crystal & space group & case & functional & remark & result & experiment \\
\hline
tetragonal CoNi$_2$Sn$_6$ & I4/mmm, no. 139 & - & PBE & without LO-TO splitting & highest zone-center phonon frequency 176 cm-1 & - \\
orthorhombic MoO$_9$W$_2$ & Cmmm, no. 65 & - & PET-OMAD-S (machine-learned potential) & - & volume 15 Å³/atom & - \\
cubic cadmium thioaluminate (CdAl$_2$S$_4$) & Fd$\bar{3}$m, no. 227 & at the lattice parameters of ZnAl$_2$S$_4$ & SevenNet-0 (machine-learned potential) & - & bulk modulus 109 GPa & CdAl2S4 (defect chalcopyrite, I-4): bulk modulus = 44.6 GPa (second-order Birch-Murnaghan fit, high-pressure X-ray diffraction) \\
hexagonal FeGe & P6/mmm & spins alternating (0001) planes & PBEsol & - & lattice constant a 4.917 Å; lattice constant c 3.987 Å; density 7.666 g/cm³; mean distance to the nearest neighbour 2.449 Å & FeGe (B35 (CoSn-type) kagome, P6/mmm): a = 4.993, c = 4.053 Å (single crystal, 270 K, synchrotron single-crystal XRD) \\
monoclinic MoS$_6$Sn$_2$ & C2/m, no. 12 & ε_[100] = +2%, uniaxial & rev-vdW-DF2 & - & volume 22 Å³/atom & - \\
rhombohedral Al$_2$LaO$_6$Y & R32, no. 155 & +2.4% equibiaxial strain in (0001) & HSE06@PBE & - & calculated band gap 6.7 eV & - \\
monoclinic CNNb$_2$ & C2/m, no. 12 & - & PBE & - & volume 11 Å³/atom & - \\
ScGa2AlSe6 & R3 & - & PBEsol & - & bulk modulus 73 GPa & - \\
tetragonal As$_2$AuCuMn$_2$ & P$\bar{4}$m2, no. 115 & - & PET-OMat-S (machine-learned potential) & - & volume 16 Å³/atom & - \\
orthorhombic GeSi & Pmma, no. 51 & -3% biaxial strain parallel to (010), zero out-of-plane strain & AM05 & doubtful: so small a gap may close between the k-points & calculated band gap 0.0 eV & Si0.5Ge0.5 (alloy, amorphous): optical gap = 1.45 eV (film, hydrogenated a-Si,Ge:H, about 50 at.% Ge, glow discharge, Tauc plot) \\
BiSbTe3 & - & sheet, +1.5% biaxial strain in its plane & PBEsol & - & ionization energy 5.3 eV & - \\
trigonal Co$_6$Pd & P$\bar{3}$m1, no. 164 & - & WC & doubtful: it includes the strain energy of another functional's geometry & formation energy 0.1 eV/atom & - \\
orthorhombic NbO$_4$W & Cmmm, no. 65 & - & PBEsol & without LO-TO splitting & highest zone-center phonon frequency 706 cm-1 & - \\
BaMoS3 & P63/mmc & +1.6% biaxial strain in the (11-20) plane & PBEsol & - & density of states within about 0.2 eV of the Fermi level 0.400 states/eV per atom; spin polarisation near the Fermi level 63.54 %; largest spin moment on one atom 1.037 μB; energy relative to the unstrained cell 3.907 meV/atom; mean in-plane stress, positive in tension 1.877 GPa & - \\
HfTa5C6 & P-3m1 & - & revTPSS & - & density of states within about 0.4 eV of the Fermi level 0.293 states/eV per atom & - \\
cubic Li$_2$RbSb & Fm$\bar{3}$m, no. 225 & - & SCAN & - & mean electron effective mass 0.42 m_e & - \\